## MoTaHf2C4 (space group I4/mmm)
PET-OMat-S (machine-learned potential) results
incompressibility: 274 GPa

## HfTiZrN3 (space group Imm2)
MACE-MPA-0 (machine-learned potential) results
incompressibility: 258 GPa

## AlIn3Sc3N7 (space group R3m)
PET-OMAD-S (machine-learned potential) results
incompressibility: 196 GPa

## Mn2GeSe4 (space group I-42m)
SevenNet-l3i5 (machine-learned potential) results
remark: doubtful: it relaxed to a cell whose proportions differ from the given one's by over 8%
incompressibility: 34 GPa

## Hg2MgTe3 (space group Cmc2_1)
PBEsol results
incompressibility: 39 GPa

## BaHSI (space group P6_3mc)
HSE06 results
incompressibility: 18 GPa

## ZnNbSc2 (space group P4/mmm)
HSE06 results
incompressibility: 91 GPa

## CsB2NbO6 (space group R-3m)
MACE-MPA-0 (machine-learned potential) results
incompressibility: 60 GPa

## antifluorite dimagnesium germanide
PET-OMAD-S (machine-learned potential) results
incompressibility: 49 GPa
experiment: bulk modulus 54.6 GPa (single crystal, from measured single-crystal elastic constants)

## CaCs2S2O8 (space group R-3m)
MACE-MPA-0 (machine-learned potential) results
incompressibility: 33 GPa

## RuZrHfN3 (space group P3m1)
PBEsol results
incompressibility: 296 GPa

## InLuY2O (space group P4/mmm)
SevenNet-l3i5 (machine-learned potential) results
incompressibility: 103 GPa

## Rb2InBiI6 (space group R3)
HSE06 results
incompressibility: 11 GPa

## TaTe2H (space group R3m)
rVV10 results
incompressibility: 44 GPa

## Ca2IrH5 (space group I4mm)
PBEsol results
incompressibility: 55 GPa

## KHCl2 (space group I4/mcm)
PBEsol results
incompressibility: 16 GPa

## AgNiNb (space group P6_3/mmc)
MACE-MPA-0 (machine-learned potential) results
incompressibility: 181 GPa

## TaGeAs (space group P3212)
r2SCAN results
incompressibility: 155 GPa

## MnSi (space group Pm-3m)
PBEsol results
incompressibility: 248 GPa
experiment: MnSi (P213): bulk modulus 164 GPa

## MnCoPtAu (space group Pmmm)
PET-OMat-S (machine-learned potential) results
remark: not the ground state
incompressibility: 148 GPa

## BaPt2Au3 (space group Cmmm)
HSE06 results
incompressibility: 116 GPa

## PdK2H2 (space group I4/mmm)
PBEsol results
incompressibility: 20 GPa

## TlSr2NaCl6 (space group R3)
PBEsol results
incompressibility: 23 GPa

## PdSi2 (space group Pnnm)
MACE-MPA-0 (machine-learned potential) results
incompressibility: 145 GPa

## WScY5O12 (space group P1)
PET-MAD-S 1.6 (machine-learned potential) results
incompressibility: 149 GPa

## Zn3HfMg2 (space group P4/mmm)
PBEsol results
incompressibility: 73 GPa

## CsSbS2 (space group R-3m)
PBEsol results
incompressibility: 43 GPa

## RuZr2 (space group P-3m1)
HSE06 results
incompressibility: 150 GPa

## Zn2As3Br (space group C2/c)
PET-MAD-S 1.6+D3(BJ) (machine-learned potential) results
incompressibility: 49 GPa

## NiHf4Si (space group I422)
PBEsol results
incompressibility: 139 GPa

## Zn5STe4 (space group R3m)
Stillinger-Weber (force field) results
incompressibility: 69 GPa

## gallium orthoniobate (GaNbO4) (space group Pnc2)
PBEsol results
incompressibility: 189 GPa